First-principles data

Heusler MnCo₂Si; DFT (PBEsol); average volume per atom: 10.7 Å³/atom [lab value: volume = 11.09 Å³/atom (diffraction)]
PbBiSbB₂O₇ in R3; DFT (r2SCAN); CBM effective mass: 0.60 m_0